First-principles data

- orthorhombic HfSnS2Se2 in Imm2, orthorhombic: DFT-HSE06 computed direct gap E_g,dir 0.682 eV
- Au3TaSe2Te2 in Cmm2: WC computed direct gap E_g,dir 1.115 eV
- gamma-H4NBr in P4/nmm, tetragonal, +1.5% uniaxial deformation along [100], cell otherwise fixed: MS2 computed direct gap E_g,dir 4.962 eV
- rhombohedral Na2CdSnBr6 in R3, rhombohedral: GW (G₀W₀@r2SCAN) computed direct gap E_g,dir 4.160 eV
- rhombohedral Sn2TiSiO6 in R3, rhombohedral: optB86b-vdW computed direct gap E_g,dir 1.473 eV
- zinc-blende cadmium sulphide: DD-PBE0 computed direct gap E_g,dir 2.107 eV [experiment: band gap = 2.42 eV (sphalerite, 298 K)]
- Sr4N2Se in Cmcm, on the lattice of Ca4N2Se: DD-r2SCANH computed direct gap E_g,dir 1.802 eV
- chalcopyrite zinc germanium arsenide, biaxial ε_∥ = +3.6%, (110) plane: DFT-HSE06 computed direct gap E_g,dir 0.451 eV, strain energy E_s 26.22 meV atom⁻¹, average in-plane normal stress (+ tensile, − compressive) 4.884 GPa [experiment: unstrained ZnGeAs2 (I-42d): band gap = 1.15 eV]
- tetragonal CsCaSb in P4/nmm, tetragonal, in the unit cell of CsSrSb: DD-RSH-CAM computed direct gap E_g,dir 2.138 eV
- gallium(III) nitride (GaN), sheared by +6.75% between the [11-20] and [1-100] axes: WC computed direct gap E_g,dir 1.635 eV [experiment: unstrained GaN (wurtzite, P63mc): band gap = 3.45 eV (298 K)]
- triclinic Hg2AsI2 in P-1, triclinic: M05 computed direct gap E_g,dir 3.312 eV
- tetradymite-type Bi2Te2Se, +3% uniaxial deformation along [1-100], cell otherwise fixed: evGW@r2SCAN computed direct gap E_g,dir 0.628 eV [experiment: unstrained Bi2Te2Se (kawazulite, rhombohedral tetradymite-type, R-3m): band gap = 0.28 eV (295 K, infrared transmission)]
- ZrIrSb in F-43m: DFT (LDA) computed direct gap E_g,dir 1.944 eV [experiment: smallest direct gap = 1.9 eV (powder, diffuse reflectance)]
- monoclinic CsRb2InBr4 in P2/m, monoclinic: DD-r2SCANH computed direct gap E_g,dir 5.526 eV
- orthorhombic InAl3P4 in Amm2, orthorhombic, in the unit cell of InAl3As4: DFT-HSE06 computed direct gap E_g,dir 2.312 eV
- monoclinic Cd5ZnSeS3Te2 in Cm, monoclinic, biaxial ε_∥ = -3%, (010) plane: DFT-HSE06 computed direct gap E_g,dir 1.600 eV, strain energy E_s 12.01 meV atom⁻¹, average in-plane normal stress (+ tensile, − compressive) -2.204 GPa